{"compound": "NbTiMn₄", "space_group": "F4̄3m", "method": "DFT-LDA", "N(E) within ~0.2 eV of E_F [states/eV per atom]": 1.732, "maximum site-projected spin moment [Bohr magnetons]": 0.000}
{"compound": "BaSnS₃", "space_group": "C2/m", "method": "PET-OMAD-S (machine-learned potential)", "V/N [A^3/atom]": 25}
{"compound": "CuCo₂Ni₂", "space_group": "C2/m", "method": "MACE-MPA-0 (machine-learned potential)", "maximum phonon frequency at Γ (simulation cell) [1/cm]": 276.8}
{"compound": "LiZn₂GaCd", "space_group": "I4̄m2", "method": "hybrid DFT (HSE06)", "remark": "doubtful: it relaxed to a cell whose proportions differ from the given one's by over 8%", "N(E) within ~0.2 eV of E_F [states/eV per atom]": 0.416, "C11 [GPa]": -6.03, "C12 [GPa]": 74.40, "C13 [GPa]": 49.28, "C33 [GPa]": 61.52, "C44 [GPa]": 6.76}
{"compound": "orthorhombic perovskite LaGaO₃", "method": "DFT (r2SCAN)", "formation enthalpy [eV per atom]": -3.0}
{"compound": "Ga₅Sb₃Se₃", "space_group": "Pmm2", "method": "hybrid DFT (HSE06)", "calculated electronic band gap [eV]": 0.8}
{"compound": "LuTaS₄", "space_group": "C2/c", "system": "under uniaxial strain of +1% in the [001] direction", "method": "DFT (r2SCAN)", "V/N [A^3/atom]": 21}
{"compound": "LaIrAl₆", "space_group": "P4/mmm", "method": "PET-MAD-S 1.6 (machine-learned potential)", "bulk modulus B [GPa]": 94}
{"compound": "Zn₃Al₅", "space_group": "Cmmm", "method": "DFT (PBEsol)", "N(E) within ~0.2 eV of E_F [states/eV per atom]": 0.336}
{"compound": "Hg4STe3", "space_group": "P3m1", "method": "PBEsol+U", "V/N [A^3/atom]": 32}
{"compound": "Zr₂Ag₃Ge", "space_group": "Pmm2", "system": "at the lattice parameters of Zr₂Zn₃Ge", "method": "MACE-MPA-0 (machine-learned potential)", "remark": "without LO-TO splitting", "maximum zone-center phonon frequency (no LO-TO splitting) [1/cm]": 318}
{"compound": "V2MoCr", "space_group": "Fm-3m", "system": "+1.5% uniaxial strain along [110], other dimensions held", "method": "DFT (r2SCAN)", "remark": "without LO-TO splitting", "maximum zone-center phonon frequency (no LO-TO splitting) [1/cm]": 301}
{"compound": "LaYS2", "space_group": "R-3m", "method": "r2SCAN+rVV10", "V/N [A^3/atom]": 23}
{"compound": "HfZr₂Se₅S", "space_group": "Cm", "method": "evGW0@PBEsol", "calculated electronic band gap [eV]": 1.2}
{"compound": "CuAlSi₂O₆", "space_group": "R32", "method": "optB86b-vdW", "electron band mass [m_e]": 0.37}
{"compound": "BaAsO₃", "space_group": "Fm3̄m", "method": "r2SCAN+rVV10", "formation enthalpy [eV per atom]": -2.1}
{"compound": "TaNbRu₄Pt₂", "space_group": "I4/mmm", "method": "DFT (r2SCAN)", "V/N [A^3/atom]": 15}
{"compound": "Na₃Ca₃AsSb₂", "space_group": "P6̄2m", "method": "PET-OMat-S (machine-learned potential)", "V/N [A^3/atom]": 28}
{"compound": "ordered Nb₀.₅Ta₀.₅Ru₂", "space_group": "Amm2", "method": "DFT-LDA", "calculated electronic band gap [eV]": 0.0}
{"compound": "Be3ZnSe4", "space_group": "P-43m", "method": "DFT (r2SCAN)", "formation enthalpy [eV per atom]": -0.9}
{"compound": "VSi₂", "space_group": "Cmcm", "system": "at the lattice parameters of TiSi₂", "method": "DFT (r2SCAN)", "⟨d_NN⟩ [Å]": 2.497, "average V-site bond length (10 nearest neighbors) [Å]": 2.655}
{"compound": "Ag₂GaSn", "space_group": "P4/mmm", "method": "SCAN+rVV10", "formation enthalpy [eV per atom]": 0.1}
{"compound": "CuAlS2", "space_group": "P63/mmc", "method": "GAM", "static dielectric constant κ": 11, "measured": "CuAlS2 (I-42d): static permittivity 7.78 (average over crystal directions)"}
{"compound": "Ca₃ZnO₄", "space_group": "I4/mmm", "method": "rigid-ion Morse (force field)", "G_Hill [GPa]": 71.74, "Hill-averaged Young's modulus [GPa]": 181.1, "C11 [GPa]": 260.5, "C12 [GPa]": 48.70, "C13 [GPa]": 59.22, "C33 [GPa]": 290.8}